Calculated properties

Task: estimate the r²SCAN+D4 result for BaBiO2Cl (Cmcm) (remark: without LO-TO splitting).
Answer: highest Γ-point phonon frequency 566 cm⁻¹

Task: estimate the SevenNet-0 (machine-learned potential) result for SrPbSn2O6 (I-42m, no. 121) (remark: without LO-TO splitting).
Answer: highest Γ-point phonon frequency 714 cm⁻¹

Task: estimate the SevenNet-l3i5 (machine-learned potential) result for tetrataenite (FeNi) (remark: without LO-TO splitting).
Answer: highest Γ-point phonon frequency 236 cm⁻¹

Q: What does rev-vdW-DF2 give for PbS (P6_3mc, no. 186) (remark: without LO-TO splitting)?
A: The highest Γ-point phonon frequency is 238 cm⁻¹.
As measured, PbS (Fm-3m) has a highest zone-centre phonon of 65 cm⁻¹ (at 300 K).

Q: What does GGA-PBE give for Ga2PAs (P3m1) (at 3 GPa) (remark: without LO-TO splitting)?
A: The highest Γ-point phonon frequency is 362 cm⁻¹.

Task: estimate the r2SCAN meta-GGA result for BaZnF4 (Cmc2_1, no. 36) (+0.5% uniaxial strain along [100]) (remark: without LO-TO splitting).
Answer: highest Γ-point phonon frequency 488 cm⁻¹

Q: What does PET-OMat-S (machine-learned potential) give for Ta2RuCu (P4mm, no. 99) (remark: without LO-TO splitting)?
A: The highest Γ-point phonon frequency is 204 cm⁻¹.

Q: What does MACE-MPA-0 (machine-learned potential) give for SnO2 (P4_2/mnm, no. 136) (on the lattice of RuO2) (remark: without LO-TO splitting)?
A: The highest Γ-point phonon frequency is 879 cm⁻¹.
Experimentally, unstrained SnO2 (rutile, P42/mnm) has a highest zone-centre phonon of 782 cm⁻¹ (single crystal, B2g).

Q: What does GGA-PBEsol give for alpha-MnS (on the lattice of MnSe) (remark: without LO-TO splitting)?
A: The highest Γ-point phonon frequency is 129 cm⁻¹.
As measured, unstrained MnS (rock salt, Fm-3m) has a highest zone-centre phonon of 185 cm⁻¹ (infrared reflectance).

Q: What does PET-OMat-S (machine-learned potential) give for Sc4AlN5 (R-3m) (remark: without LO-TO splitting)?
A: The highest Γ-point phonon frequency is 667 cm⁻¹.

Q: What does PET-OMAD-S (machine-learned potential) give for Pb3HgSe4 (R3m) (remark: without LO-TO splitting)?
A: The highest Γ-point phonon frequency is 175 cm⁻¹.

Q: What does PET-OMAD-S+D3(BJ) (machine-learned potential) give for Sc5AlN6 (P-6m2, no. 187) (remark: without LO-TO splitting)?
A: The highest Γ-point phonon frequency is 775 cm⁻¹.

Q: What does MACE-MPA-0 (machine-learned potential) give for HfNb2CN2 (P-3m1, no. 164) (remark: without LO-TO splitting)?
A: The highest Γ-point phonon frequency is 515 cm⁻¹.

Task: estimate the PBE+D3(BJ) result for a sheet of Sb2Te3 (remark: without LO-TO splitting).
Answer: highest Γ-point phonon frequency 181 cm⁻¹

Q: What does PET-OMAD-S (machine-learned potential) give for ordered Ge1.5Si1.5N4 (P-6, no. 174) (+2% biaxial strain in the (0001) plane, other dimensions held) (remark: without LO-TO splitting)?
A: The highest Γ-point phonon frequency is 921 cm⁻¹.

Task: estimate the PET-OMAD-S (machine-learned potential) result for hcp Cd (P63/mmc) (-1.5% biaxial strain in the (0001) plane) (remark: without LO-TO splitting).
Answer: highest Γ-point phonon frequency 102 cm⁻¹

Task: estimate the PBE+D3(BJ) result for wurtzite InSb (remark: without LO-TO splitting).
Answer: highest Γ-point phonon frequency 178 cm⁻¹
As measured, InSb (F-43m) has a highest zone-centre phonon of 184.8 cm⁻¹.

Q: What does WC give for InScO3 (P3m1, no. 156) (remark: without LO-TO splitting)?
A: The highest Γ-point phonon frequency is 557 cm⁻¹.

Q: What does GGA-PBEsol give for ordered Sc0.25In0.75N (Pm-3m, no. 221) (-3% biaxial strain in the (001) plane) (remark: without LO-TO splitting)?
A: The highest Γ-point phonon frequency is 563 cm⁻¹.

Task: estimate the revPBE result for zinc-blende AlP (F-43m) (remark: without LO-TO splitting).
Answer: highest Γ-point phonon frequency 432 cm⁻¹
Experiment gives it a zone-centre TO phonon of 54.6 meV (300 K).

Q: What does GGA-PBE give for BaMnAsBi (I-4m2, no. 119) (on the lattice of BaMnSbBi) (remark: without LO-TO splitting)?
A: The highest Γ-point phonon frequency is 182 cm⁻¹.

Task: estimate the PBE+D3 result for ordered KCl0.5Br0.5 (P4/mmm, no. 123) (remark: without LO-TO splitting).
Answer: highest Γ-point phonon frequency 133 cm⁻¹

Task: estimate the GGA-PBEsol result for NaMgAs (P4/nmm, no. 129) (remark: without LO-TO splitting).
Answer: highest Γ-point phonon frequency 310 cm⁻¹

Q: What does Stillinger-Weber (force field) give for Cd2Hg2S3Te (P3m1, no. 156) (remark: without LO-TO splitting)?
A: The highest Γ-point phonon frequency is 357 cm⁻¹.